DFT results

PBEsol gives hexagonal Zr3AlC3 [P6_3/mmc] a bulk modulus of 195 GPa. r2SCAN+D4 predicts that 2H-moly disulfide [P6_3/mmc] has a bulk modulus of 55 GPa. In the lab, it shows a bulk modulus of 53.4 GPa (powder, energy-dispersive synchrotron XRD in a diamond anvil cell). r2SCAN+D4 predicts that PtIrTe2 [R3m] has a bulk modulus of 65 GPa. r2SCAN predicts that trigonal Ag3Zn2In [P-3m1] has a bulk modulus of 94 GPa. r2SCAN+rVV10 predicts that rhombohedral Sc3In3Te4I4 [R3m] has a bulk modulus of 25 GPa. r2SCAN predicts that cubic Li4CuAl4Si3 [P-43m] has a bulk modulus of 63 GPa. r2SCAN gives orthorhombic Be2Al2O5 [Pna2_1] a bulk modulus of 127 GPa. r2SCAN gives ThP [Fm-3m] a bulk modulus of 117 GPa. Experimentally, ThP (Fm-3m) has a bulk modulus of 137 GPa.